Ca1 Pb1 S2 in P4/mmm / HSE06@PBE / calculated direct gap E_g,dir 1.169 eV
Ba2HfO4 in I4/mmm / HSE / calculated direct gap E_g,dir 5.059 eV
WMoS4, sheet, +2% biaxial strain in its plane / HSE06@PBE / calculated direct gap E_g,dir 2.022 eV
ilmenite MgTiO3, +2% (0001) biaxial strain, out-of-plane dimension fixed / GLLB-SC / calculated direct gap E_g,dir 5.813 eV; vs lab value: unstrained MgTiO3 (geikielite, R-3): band gap = 3.7 eV
Al1 Ga5 N6 in R3 / r²SCAN / calculated direct gap E_g,dir 2.715 eV
YInO3 in R32 / GGA-PBEsol / calculated direct gap E_g,dir 2.775 eV
Ge3 Se3 Sn1 Te1 in Pm, (001)-plane biaxial strain: +0.8% / HSE06@PBE / calculated direct gap E_g,dir 1.156 eV
Mo1 Se1 Te1 in P-6m2, -3% (0001) biaxial strain, out-of-plane dimension fixed / B3LYP / calculated direct gap E_g,dir 1.737 eV
orthorhombic tridymite (SiO2) in C2221, (001)-plane biaxial strain: +1.5% / GGA-PBEsol / calculated direct gap E_g,dir 5.558 eV; vs lab value: unstrained SiO2 (P42/mnm): optical gap = 8.75 eV (single crystal, 290 K, optical absorption threshold)
LaYAl2O6 in P4/mmm, at 5 GPa / PBE0@PBE / calculated direct gap E_g,dir 6.082 eV
Al3GaO6 in R3 / GW (G₀W₀@PBE) / calculated direct gap E_g,dir 7.420 eV; vs lab value: Al3GaO6 (alloy, R-3c): band gap = 7.88 eV (film, XPS energy-loss onset)
Ca1 I8 Pb3, 2D form / r2SCAN+rVV10 / calculated direct gap E_g,dir 3.560 eV
trigonal Te in P3121, +2.25% uniaxial strain along [1-100], other dimensions held / PBEsol+D3(BJ) (remark: doubtful: the gap is so narrow that the bands may be crossed or inverted) / calculated direct gap E_g,dir 0.044 eV; vs lab value: unstrained Te (P3221): band gap = 0.33 eV
MoSSe in P63mc / HSE / calculated direct gap E_g,dir 2.105 eV
Hf1 O4 Ti1 in P-421m / HSE06+D3(BJ) / calculated direct gap E_g,dir 4.111 eV
HfTiSnSiO8 in I-4m2, at 8 GPa / HSE / calculated direct gap E_g,dir 4.675 eV